First-principles data

- monoclinic Gd2O3 (C2/m): r2SCAN (remark: without LO-TO splitting) highest phonon wavenumber at q = 0 (without LO–TO splitting) 588 cm^-1; vs measured: Gd2O3 (Ia-3): highest zone-centre phonon 569 cm⁻¹ (powder, Raman)
- Nb4Pt (C2/m, no. 12): HSE06 (remark: without LO-TO splitting) highest phonon wavenumber at q = 0 (without LO–TO splitting) 241 cm^-1
- SnTi3 (Pm-3m, no. 221), (001) plane strained biaxially by -0.8%: r2SCAN (remark: without LO-TO splitting) highest phonon wavenumber at q = 0 (without LO–TO splitting) 255 cm^-1
- Cd2S3Se3Zn4 (P3m1, no. 156), under biaxial strain of +1% in the (10-10) plane, other dimensions fixed: HSE06 (remark: without LO-TO splitting) highest phonon wavenumber at q = 0 (without LO–TO splitting) 316 cm^-1
- GaN4Sc3 (I4/mmm, no. 139), at a pressure of 10 GPa: r2SCAN (remark: without LO-TO splitting) highest phonon wavenumber at q = 0 (without LO–TO splitting) 606 cm^-1
- CaCu2Ga2Sc (P-3m1, no. 164): PBEsol (remark: without LO-TO splitting) highest phonon wavenumber at q = 0 (without LO–TO splitting) 247 cm^-1
- CCl2F2 (Fdd2), at 1.5 GPa: HSE06+D3(BJ) (remark: without LO-TO splitting) highest phonon wavenumber at q = 0 (without LO–TO splitting) 1176 cm^-1
- AuBaLaO4 (I4mm, no. 107), with the lattice vectors of BaLaCuO4: MACE-MPA-0 (machine-learned potential) (remark: without LO-TO splitting) highest phonon wavenumber at q = 0 (without LO–TO splitting) 797 cm^-1
- VB2 (R-3m), -1.6% uniaxial strain along [0001]: SevenNet-0 (machine-learned potential) (remark: without LO-TO splitting) highest phonon wavenumber at q = 0 (without LO–TO splitting) 984 cm^-1
- aluminium monotelluride (AlTe) (Fm-3m, no. 225): r2SCAN (remark: without LO-TO splitting) highest phonon wavenumber at q = 0 (without LO–TO splitting) 123 cm^-1
- As2CsCuK2Rb (R3m, no. 160): MACE-MPA-0 (machine-learned potential) (remark: without LO-TO splitting) highest phonon wavenumber at q = 0 (without LO–TO splitting) 304 cm^-1
- lutetium scandium oxide (LuScO3) (P21/m, no. 11): PET-OMat-S (machine-learned potential) (remark: without LO-TO splitting) highest phonon wavenumber at q = 0 (without LO–TO splitting) 587 cm^-1
- Co2Ge2Pb (P-3m1, no. 164): LDA (remark: without LO-TO splitting) highest phonon wavenumber at q = 0 (without LO–TO splitting) 323 cm^-1
- IrSnTe (P21/c, no. 14), (001) plane strained biaxially by -4.5%: PBEsol (remark: without LO-TO splitting) highest phonon wavenumber at q = 0 (without LO–TO splitting) 249 cm^-1
- Ga2MgTe4 (I-4, no. 82): r2SCAN (remark: without LO-TO splitting) highest phonon wavenumber at q = 0 (without LO–TO splitting) 253 cm^-1
- Al2Ga2P3Sb (C2, no. 5), at a pressure of 6 GPa: PET-OMat-S (machine-learned potential) (remark: without LO-TO splitting) highest phonon wavenumber at q = 0 (without LO–TO splitting) 466 cm^-1
- Ag2BeGeSeTe3 (P1, no. 1): HSE06 (remark: without LO-TO splitting) highest phonon wavenumber at q = 0 (without LO–TO splitting) 467 cm^-1
- H6Li2Pd (Fm-3m, no. 225): PBEsol (remark: without LO-TO splitting) highest phonon wavenumber at q = 0 (without LO–TO splitting) 1978 cm^-1
- Pt2Se5TeTi (Cm, no. 8), at a pressure of 6 GPa: rVV10 (remark: without LO-TO splitting) highest phonon wavenumber at q = 0 (without LO–TO splitting) 309 cm^-1
- LaNaPbSeTe2 (Cmcm, no. 63): PBEsol (remark: without LO-TO splitting) highest phonon wavenumber at q = 0 (without LO–TO splitting) 244 cm^-1
- chalcopyrite AgAlS2 (I-42d), at 1 GPa: r2SCAN+D3(BJ) (remark: without LO-TO splitting) highest phonon wavenumber at q = 0 (without LO–TO splitting) 460 cm^-1
- Pb2S3Sr (P-3m1, no. 164): PET-OMAD-S (machine-learned potential) (remark: without LO-TO splitting) highest phonon wavenumber at q = 0 (without LO–TO splitting) 236 cm^-1
- alpha-divanadium pentoxide (Pmmn, no. 59), +2.25% [010]/[100] shear strain: r2SCAN (remark: without LO-TO splitting) highest phonon wavenumber at q = 0 (without LO–TO splitting) 1054 cm^-1; vs measured: unstrained V2O5 (Pmmn): highest zone-centre phonon 992 cm⁻¹ (Raman spectroscopy)
- carbon diselenide (CSe2) (Pa-3, no. 205): rVV10 (remark: without LO-TO splitting) highest phonon wavenumber at q = 0 (without LO–TO splitting) 1236 cm^-1
- As3B3GaP (P3m1, no. 156): PET-OMAD-S (machine-learned potential) (remark: without LO-TO splitting) highest phonon wavenumber at q = 0 (without LO–TO splitting) 715 cm^-1
- BePb4S5 (R-3m, no. 166): MACE-MPA-0 (machine-learned potential) (remark: without LO-TO splitting) highest phonon wavenumber at q = 0 (without LO–TO splitting) 280 cm^-1
- P2Te4TiZr3 (Pm, no. 6): rVV10 (remark: without LO-TO splitting) highest phonon wavenumber at q = 0 (without LO–TO splitting) 351 cm^-1
- CdBe3Se3Te (R3m): r2SCAN (remark: without LO-TO splitting) highest phonon wavenumber at q = 0 (without LO–TO splitting) 532 cm^-1
- GeIr6Si (I-42m, no. 121), +0.75% uniaxial strain parallel to [001]: PET-MAD-S 1.6 (machine-learned potential) (remark: without LO-TO splitting) highest phonon wavenumber at q = 0 (without LO–TO splitting) 374 cm^-1
- As5Ga4In2P (Pmm2, no. 25), under uniaxial strain of -3.6% in the [001] direction, other dimensions fixed: SevenNet-l3i5+D3(BJ) (machine-learned potential) (remark: without LO-TO splitting) highest phonon wavenumber at q = 0 (without LO–TO splitting) 363 cm^-1
- Pd2Ta (Immm, no. 71), (100) plane strained biaxially by -2.25%: PBEsol (remark: without LO-TO splitting) highest phonon wavenumber at q = 0 (without LO–TO splitting) 227 cm^-1
- CLiTl (F-43m, no. 216): PBEsol (remark: without LO-TO splitting) highest phonon wavenumber at q = 0 (without LO–TO splitting) 328 cm^-1